First-principles data

| Compound | Space group | Case | Method | Remark | Result | observed |
|---|---|---|---|---|---|---|
| Ba3Al2Si2(010) slab | Immm | 5.1 Å film | DFT (PBE) | - | electron work function 2.16 eV | - |
| CsOs2O6 | I41/amd | N_{O}, 1 in 24 | MACE-MPA-0 (machine-learned potential) | - | energy of substitution 2.06 eV | - |
| La2LuYO6 | Pm | - | DFT (PBEsol) | - | highest Γ-point phonon frequency of the simulation cell 546.1 cm-1; mixing enthalpy with respect to Pm La3YO6 and Pm Lu3YO6 4.724 meV per atom | - |
| layered hexagonal AlN | P63/mmc | (10-10) surface, 8.6 Å film | PBE+D3(BJ) | doubtful: it includes the strain energy of another functional's geometry | γ_surf 2.31 J/m² | - |
| In2Ga2AlSb3As2 | Cm | - | MACE-MPA-0 (machine-learned potential) | - | V/N 29.7 A^3/atom | - |
| Ag3Pd(111) slab | Pm-3m | 7.1 Å film | EAM (force field) | - | γ_surf 1.03 J/m² | - |
| Cd2PI | P3m1 | neutral V_{Cd} (4-fold site), 36-atom cell | HSE06 hybrid DFT | - | largest atomic spin magnetic moment 0.432 Bohr magnetons | - |
| La2Y2Lu2O9 | P3m1 | - | HSE06+D3(BJ)-ATM | - | calculated largest Eg near the Fermi energy 5.172 eV; calculated gap between the highest occupied and lowest unoccupied levels 5.172 eV | - |
| WMoO6 | Pmn21 | freestanding sheet, 1 layer | r²SCAN+rVV10 | doubtful | ionization energy 9.16 eV | - |
| Hg4Zn4Se3STe4 | Pm | - | DFT (PBE) | - | mass density 6.480 g/cm3; mean nearest-neighbor separation 2.612 Å; lattice constant a 7.527 Å; unit-cell edge length b 4.353 Å; unit cell dimension c 14.64 Å; lattice angle β of the conventional cell 99.94 deg | - |
| FeCo3 | Pm-3m | (111) surface, 4.0 Å film | r2SCAN meta-GGA | - | near-Fermi-level density of states (DOS, window half-width ≈ 0.2 eV) 0.959 states/eV per atom; spin polarisation near the Fermi level -67.08 %; largest atomic spin magnetic moment 3.127 Bohr magnetons | - |
| Ge2TeS | - | freestanding sheet | DFT (PBEsol) | doubtful: it includes the strain energy of another functional's geometry | E_form -0.08 eV per atom | - |
| Zr4PtZn(100) slab | C2/m | 16.3 Å film | DFT (PBEsol) | - | near-Fermi-level density of states (DOS, window half-width ≈ 0.2 eV) 1.113 states/eV per atom | - |
| ZrSnSe4 | C2/m | freestanding sheet, 1 layer | PBE+D3(BJ) | - | electron work function 5.82 eV | - |
| HfZr2TiN4 | Pmm2 | neutral V_{Zr} (site 1 of 2), 32-atom cell | DFT (PBE) | - | near-Fermi-level density of states (DOS, window half-width ≈ 0.4 eV) 0.312 states/eV per atom | - |
| PdZn(11-20) slab | R-3m | 4.2 Å film | DFT (PBEsol) | - | calculated bandgap 0.00 eV | - |
| silica | C2 | H_{O} (site 4 of 5), 1 in 16 | LAK | - | net magnetic moment of the simulation cell (spin only) 1 Bohr magnetons; largest atomic spin magnetic moment 0.215 Bohr magnetons | - |
| molybdenum mononitride | P63/mmc | P_{N}, 1 in 16 | DFT (PBE) | - | near-Fermi-level density of states (DOS, window half-width ≈ 0.4 eV) 0.426 states/eV per atom | - |
| K3B2TaNb2O12 | Amm2 | - | DFT (PBE) | - | average electron effective mass 0.58 mₑ | - |
| Si2GeSn(11-20) slab | P3m1 | 6.1 Å film, hydrogen-capped | r2SCAN meta-GGA | - | electron affinity χ 3.05 eV | - |
| WMo3(0001) slab | R-3m | 4.6 Å film | DFT (PBE) | - | calculated bandgap 0.00 eV | - |
| Hf4NbN5 | R-3m | - | DFT (PBEsol) | - | near-Fermi-level density of states (DOS, window half-width ≈ 0.4 eV) 0.305 states/eV per atom | - |
| MoSSe | P-3m1 | freestanding sheet, 4 layers | LDA (VWN) | - | calculated bandgap 0.60 eV | MoSSe (P3m1): optical gap 1.78 eV (film, 1 layer, 0 K, photoluminescence of the neutral exciton) |
| sulfur | P3221 | Se_{S}, 1 in 27 | HSE06@PBE | - | calculated largest Eg near the Fermi energy 3.438 eV; calculated gap between the highest occupied and lowest unoccupied levels 3.438 eV | undoped S (Fddd): band gap 2.65 eV (298 K) |